When SrCsCO3F (P-6m2) is calculated with HSE06 hybrid DFT, the computed smallest valence-to-conduction band gap at the same k-point is 6.067 eV. We ran r2SCAN meta-GGA on YAlO3 (Pnma) (+1.2% uniaxial strain along [100]) and found that its lowest zone-center optical phonon frequency (negative if imaginary) is 131.1 cm-1, its average high-frequency dielectric constant is 3.837 and its directionally averaged long-wavelength refractive index is 1.959. In experiments on unstrained YAlO3 (Pnma), the refractive index is 1.96. In experiments on unstrained YAlO3 (orthorhombic distorted perovskite (Pbnm), Pnma), the electronic permittivity is 3.625 (single crystal, along b, 300 K, spectroscopic ellipsometry).